Simulation summary

Formula & Space group & System & Functional & Result & measured \\
\hline
monoclinic Hf$_5$CN$_4$ & C2/m, #12 & uniaxially strained by -0.5% along [010] & GGA-PBE & length of lattice vector a 10.71 angstrom; unit-cell parameter b 3.208 angstrom; unit-cell edge length c 7.911 angstrom; ρ 13.50 g/cm^3; mean NN distance 2.253 angstrom; d$_{min}$(Hf–first shell) 2.246 angstrom & - \\
hexagonal GdAgGe & P-62m, #189 & ε$_{biax}$ = -0.8% in the (0001) plane & GGA-PBEsol & length of lattice vector a 7.027 angstrom; unit-cell edge length c 4.241 angstrom; ρ 9.278 g/cm^3; mean NN distance 2.782 angstrom; d$_{min}$(Ag–first shell) 2.694 angstrom; distance from silver to the furthest atom in its first coordination sphere 3.326 angstrom & unstrained GdAgGe (hexagonal ZrNiAl-type, P-62m): a = 7.17, c = 4.241 Å (single crystal, 300 K, powder XRD) \\
La2WS6 & R-3 & at 1.5 GPa & GGA-PBE & length of lattice vector a 6.786 angstrom; unit-cell edge length c 14.74 angstrom; ρ 5.540 g/cm^3; mean NN distance 2.484 angstrom & - \\
rhombohedral ScBi$_2$AlO$_6$ & R3, #146 & - & GGA-PBE & length of lattice vector a 5.603 angstrom; unit-cell edge length c 14.07 angstrom; ρ 7.630 g/cm^3; mean NN distance 2.036 angstrom & - \\
monoclinic SnSi$_2$O$_6$ & C2, #5 & - & GGA-PBEsol & length of lattice vector a 9.202 angstrom; unit-cell parameter b 4.869 angstrom; unit-cell edge length c 5.686 angstrom; ρ 3.532 g/cm^3; mean NN distance 1.662 angstrom; conventional-cell β 90.72 deg & - \\
V3S4 & C2/m & spins ferromagnetic & GGA-PBE & length of lattice vector a 12.63 angstrom; unit-cell parameter b 3.254 angstrom; unit-cell edge length c 5.866 angstrom; ρ 4.282 g/cm^3; mean NN distance 2.361 angstrom; conventional-cell β 115.3 deg & V3S4 (C2/m): a = 12.599, b = 3.282, c = 5.867 Å (diffraction, on the paper's own axes) \\
monoclinic HfPtSe$_2$Te$_2$ & Pm, #6 & ε$_{biax}$ = -4.5% in the (100) plane & PBE+D3(BJ) & length of lattice vector a 6.472 angstrom; unit-cell parameter b 3.662 angstrom; unit-cell edge length c 5.943 angstrom; ρ 9.297 g/cm^3; mean NN distance 2.619 angstrom; d$_{min}$(Pt–first shell) 2.589 angstrom & - \\
NdBi2O4Br & P4/mmm & - & GGA-PBE & length of lattice vector a 3.968 angstrom; unit-cell edge length c 9.407 angstrom; ρ 7.915 g/cm^3; mean NN distance 2.450 angstrom & a = 3.928, c = 9.219 Å (diffraction) \\
Bi4S3Te3 & R3m & +1.5% biaxial strain in the (001) plane & PBE+D3(BJ) & length of lattice vector a 4.251 angstrom; unit-cell edge length c 56.60 angstrom; ρ 7.395 g/cm^3; mean NN distance 2.966 angstrom; d$_{min}$(Te–first shell) 3.029 angstrom; distance from tellurium to the furthest atom in its first coordination sphere 3.045 angstrom & - \\
hexagonal TaVN$_2$ & P-6, #174 & uniaxially strained by +1.5% along [1-100] & r2SCAN meta-GGA & length of lattice vector a 5.118 angstrom; unit-cell edge length c 5.554 angstrom; ρ 10.38 g/cm^3; mean NN distance 2.039 angstrom; d$_{min}$(Ta–first shell) 2.011 angstrom; distance from tantalum to the furthest atom in its first coordination sphere 2.128 angstrom & - \\
Mg3Zn4O7 & R3m & +1% biaxial strain in the (11-20) plane & GGA-PBE & length of lattice vector a 3.286 angstrom; unit-cell edge length c 56.49 angstrom; ρ 4.249 g/cm^3; mean NN distance 2.005 angstrom; d$_{min}$(Zn–first shell) 2.009 angstrom; distance from zinc to the furthest atom in its first coordination sphere 2.019 angstrom & - \\
cubic PbSrTi$_2$O$_6$ & Fm-3m, #225 & - & DFT-LDA & length of lattice vector a 7.752 angstrom; ρ 6.937 g/cm^3; mean NN distance 2.099 angstrom & - \\